{"formula": "Mg7HgS2Te6", "sg": "Pm", "xc": "PBEsol", "calculated band gap [eV]": 1.06}
{"formula": "Be2Sn2P3Sb", "sg": "P1", "xc": "optB86b-vdW", "calculated band gap [eV]": 0.40}
{"formula": "Pb2HgS3(001) surface", "sg": "C2/m", "case": "12.0-Å-thick slab", "xc": "r2SCAN", "calculated band gap [eV]": 1.05}
{"formula": "MoOCl4", "sg": "I4", "xc": "HSE06", "calculated band gap [eV]": 2.23}
{"formula": "AuInSn", "sg": "F-43m", "case": "(110) surface, 9.3 Å film", "xc": "r2SCAN+SOC", "calculated band gap [eV]": 0.00}
{"formula": "MgHg2SSe2", "sg": "Cmc21", "xc": "HSE12", "calculated band gap [eV]": 1.53}
{"formula": "Sr2SnO4", "sg": "Cmce", "experiment": "optical gap = 4.6 eV (roughly, at an unstated temperature, by optical absorption)", "xc": "PBE0", "calculated band gap [eV]": 5.32}
{"formula": "Ag4Cu", "sg": "R-3m", "xc": "HSE06", "calculated band gap [eV]": 0.00}